* tetragonal MoPtNi2 (No. 139), neutral Mo-site vacancy, 32-atom cell, chemical potentials of the pure elements: MACE-MPA-0 (machine-learned potential) formation energy 1.35 eV
* pyrochlore-type indium pyrosilicate, Re substituting for In, 1/8 substitution: B1WC calculated widest gap near the Fermi level 2.167 eV, calculated gap between filled and empty levels 1.281 eV, net spin moment of the cell 0.000 μB, largest spin moment on one atom 0.000 μB
* monoclinic Na2In2GeSe6 (No. 9), Sb substituting for Ge, 1/4 substitution: HSE06 calculated widest gap near the Fermi level 1.285 eV, calculated gap between filled and empty levels 0.000 eV [measured: undoped Na2In2GeSe6 (Cc): band gap 2.47 eV (powder, UV-vis-NIR diffuse reflectance)]
* Nb4VGa3 (I4/mcm), (101) surface, 11.1 Å film: r2SCAN work function 3.98 eV
* tetragonal Ba2YFe3O8 (No. 123), F substituting for O (site 3 of 3), 12.5% F substitution: PBEsol (remark: not the ground state) density of states within about 0.4 eV of the Fermi level 0.426 states/eV per atom, spin polarisation near the Fermi level -62.13 %, net spin moment of the cell 11.85 μB, largest spin moment on one atom 3.360 μB
* ScNbSi (P4/nmm), (100) surface, 5.8 Å film: optB86b-vdW work function 3.90 eV
* Sr2ScNbO6 (P21/c), (010) surface, 8.5 Å film: HSE06 calculated band gap 4.44 eV
* NiZrF6 (R-3), neutral Ni vacancy, 32-atom cell, from the pure elements: PBEsol (remark: doubtful: two programs disagree under PBEsol) formation energy 5.52 eV